First-principles data

| formula | symmetry | expt. | theory | remark | result |
|---|---|---|---|---|---|
| NdO(NO3) | Pcca | NdO(NO3) (Pnma): volume 14.10 Å³/atom (293 K, diffraction) | r2SCAN+rVV10 | - | atomic volume 12.2 Å^3/atom |
| double perovskite TaDyBa₂O₆ | Fm3̄m, No. 225 | - | r2SCAN meta-GGA | 4f levels left out | formation energy relative to the convex hull 0.0 meV/atom; theoretical density 7.83 g/cm³; formation energy E_f calculated with spin–orbit coupling (SOC) -3.472 eV/atom |
| Sn₇ZnBa₂ | P4̄m2, No. 115 | - | r2SCAN meta-GGA | - | Ba 5p orbital occupancy per atom 6.0; centroid of the occupied Ba 5p PDOS (EF = 0) -14.61 eV; Zn 3d orbital occupancy per atom 10; centroid of the occupied Zn 3d PDOS (EF = 0) -7.46 eV; Sn 5s orbital occupancy per atom 1.5; centroid of the occupied Sn 5s PDOS (EF = 0) -7.43 eV |
| CaPt5 | P6/mmm | - | r2SCAN meta-GGA | - | nearest-neighbour Pt–Pt distance 2.68 Å; dNN(Ca–Pt) 3.09 Å |
| Fe2P-type BaI₂ | - | - | r2SCAN+rVV10 shifted to the HSE06 gap | - | ordinary index no at 589 nm (E ⊥ c) 2.13; index of refraction along c at a wavelength of 589 nm 2.10 |
| BaSrBiInO6 | P42/nnm | - | r2SCAN meta-GGA | - | hole effective mass mh* in the (001) plane 1.6 m0; c-axis hole effective mass 3.9 m0 |
| HfPdCuSi2 | I-4m2 | - | r2SCAN meta-GGA | - | Drude plasma frequency 4.50 eV; root-mean-square Fermi velocity 6.55 ×10⁵ m/s; ρ0 × λ 16.5 ×10⁻¹⁶ Ω m²; ωp,min 4.50 eV; largest principal value of ωp 4.51 eV; resistivity–mean free path product along the best axis 15.7 ×10⁻¹⁶ Ω m² |
| CrMnY₂O₆ | P2₁/c, No. 14 | - | r2SCAN+U | - | principal component of the electric field gradient at the chromium site -4.25 ×10²¹ V/m²; asymmetry parameter of the electric field gradient at Cr 0.36; magnitude of CQ(Cr) 15.4 MHz; highest NQR transition frequency for Cr 7.87 MHz |
| NbLiK₂S₄ | P1̄, No. 2 | - | r2SCAN+rVV10 | - | calculated band gap 2.58 eV |
| SnCaNaK | F4̄3m, No. 216 | - | r2SCAN meta-GGA | - | atomic volume 30.6 Å^3/atom |
| Zn₇Sr₂ | R3̄m, No. 166 | - | r2SCAN meta-GGA | - | atomic volume 19.5 Å^3/atom |
| CrFeMgO₄ | Imma, No. 74 | - | HSE06 hybrid DFT | - | calculated min. direct gap 2.74 eV |